First-principles data

formula; space group; system; theory; remark; result; observed
Al3P2As; Imm2; -; MS0; doubtful; electron band mass 0.33 mₑ; -
WLuN3; P2_1/m; -; DFT (LDA); -; directionally averaged hole effective mass (harmonic mean) 0.661 mₑ; -
MgCa5SSe5; Cm; -; DFT-PBEsol; -; "longitudinal wave velocity of the polycrystalline aggregate 5.224 km s⁻¹; polycrystalline transverse sound velocity 3.085 km s⁻¹; Debye temperature from elastic constants 352.9 K"; -
GaIn3Sc3N7; R3m; -1% (0001) biaxial strain; HSE03; -; computed electronic band gap 1.45 eV; -
AlB3P2As2; Cmm2; lattice parameters set to AlB3P2Sb2 values; DFT-r2SCAN; -; min. optical phonon freq. at Γ (imag. as negative) 157.8 1/cm; -
Ti3B4; Immm; -; SevenNet-l3i5 (machine-learned potential); -; volume per atom 9.7 Å^3/atom; -
Zn5NiO6; C2/m; +4.5% shear strain between [100] and [010]; DFT-r2SCAN; -; min. optical phonon freq. at Γ (imag. as negative) 132.8 1/cm; -
SnTlScBr6; P312; under uniaxial strain of -0.75% in the [1-100] direction; DFT-HSE06; -; computed electronic band gap 3.50 eV; -
ordered BaScAgS2Te0.5Se0.5; Amm2; -; DFT (LDA); -; electron band mass 0.92 mₑ; -
ordered WS1.5Te0.5; Pm; -; rev-vdW-DF2; -; volume per atom 20.4 Å^3/atom; -
Ti2ZnN; P63/mmc; -; revTPSS; doubtful: it includes the strain energy of another functional's geometry; formation energy from the elements -1.05 eV/atom; -
wurtzite MgTe; P63mc; -3% uniaxial strain along [11-20]; DFT-r2SCAN; -; "min. optical phonon freq. at Γ (imag. as negative) 39.41 1/cm; ε_∞ (isotropic average) 4.968; mean long-wavelength refractive index 2.229"; -
In3AlNP3; Cm; -; PET-OMat-S (machine-learned potential); -; formation energy from the elements -0.18 eV/atom; -
PdIn; P63/mmc; -; DFT (LDA); -; density of states N(E) averaged over approximately E_F ± 0.2 eV 0.355 states/eV per atom; -
Sn4Ge7Si; P3m1; -3% biaxial strain in the (0001) plane; DFT-PBEsol; doubtful; energy relative to the unstrained structure 19.48 meV per atom; -
ordered Sn0.5Ge0.5S0.5Se0.5; R3m; -; WC+SOC; -; computed lowest direct bandgap 0.283 eV; -
InNiRhHg; F-43m; -; rVV10; without LO-TO splitting; top zone-centre optical mode 164 1/cm; -
Ga2SbTe3Se; Cm; -; PET-MAD-S 1.6 (machine-learned potential); doubtful: the cell and its end members may not have kept one structure; mixing energy relative to Ga2SbSe4 and Ga2SbTe4 in the I4/m structure 2.646 meV per atom; -
Ga2NP; P3m1; -; DFT-PBEsol; without LO-TO splitting; top zone-centre optical mode 618 1/cm; -
TaBiPbBaO6; Cm; -; DFT-PBEsol; -; "min. optical phonon freq. at Γ (imag. as negative) 34.68 1/cm; ε_∞ (isotropic average) 6.388; mean long-wavelength refractive index 2.527"; -
ordered HgGaS1.5Se0.5; Cm; -; vdW-DF-C09; doubtful: it includes the strain energy of another functional's geometry; formation energy from the elements -0.50 eV/atom; -
HfSeS; P3m1; 1 + 1 superlattice; rev-vdW-DF2; -; volume per atom 23.4 Å^3/atom; -
Al4CO4; Cmc2_1; +1% (001) biaxial strain, out-of-plane dimension fixed; HISS; -; computed lowest direct bandgap 5.866 eV; -
TiSiC2; R3m; -; LAK; -; electron band mass 0.75 mₑ; -
AgK3Rb2O2Te; Pmm2; +3% (100) biaxial strain; r²SCAN+D4; -; static ε_r 7.9; -
Al8Nb3Y; R3m; -; MACE-MPA-0 (machine-learned potential); -; volume per atom 17.0 Å^3/atom; -
Zn2AgCa; R-3m; -; PET-OMat-S (machine-learned potential); -; K_0 38 GPa; -
Sb2S3; P21/c; -; BEEF-vdW; -; volume per atom 30.1 Å^3/atom; Sb2S3 (Pnma): volume = 24.36 Å³/atom (diffraction)
Nb2Ba2O7; C2/m; -; DFT-PBEsol; -; static ε_r 8.4; -
Rh3Nb2Ta; P4/mmm; -; DFT-PBEsol; -; formation energy from the elements -0.45 eV/atom; -
TaMo; Imma; -; DFT-PBEsol; -; room-temperature resistivity 5.9 uOhm cm; -
RhZr3; Pm-3n; -; DFT-HSE06; -; volume per atom 19.8 Å^3/atom; -